[HSE06] orthorhombic In2AlN3 (Cmc21, #36): mean atomic volume = 13 Å^3/atom
[r²SCAN] rhombohedral CuGePSe (R3m, #160): mean atomic volume = 20 Å^3/atom
[r²SCAN] Zn2GaPN4 (I-4): mean atomic volume = 11 Å^3/atom
[r²SCAN] cubic Ti3CuAl2N (Fd-3m, #227): mean atomic volume = 13 Å^3/atom
[r²SCAN+rVV10] orthorhombic Ca3Sn2O7 (Cmc21, #36): mean atomic volume = 13 Å^3/atom
[r²SCAN+rVV10] Ba2W3O10 (C2/m): mean atomic volume = 13 Å^3/atom
[r²SCAN+U] rhombohedral Cr2Nb2O11 (R-3m, #166): mean atomic volume = 15 Å^3/atom
[r²SCAN] tetragonal TiTaN2 (P4/mmm, #123): mean atomic volume = 10 Å^3/atom
[HSE06] YCuSeS (P3m1): mean atomic volume = 22 Å^3/atom
[r²SCAN] monoclinic KTlBi (C2/m, #12): mean atomic volume = 37 Å^3/atom
[r²SCAN] BiSbTe3 (Pnma): mean atomic volume = 36 Å^3/atom
[r²SCAN+rVV10] NiAs-type NiTe (P63/mmc): mean atomic volume = 18 Å^3/atom; vs expt.: volume = 18.15 Å³/atom (diffraction)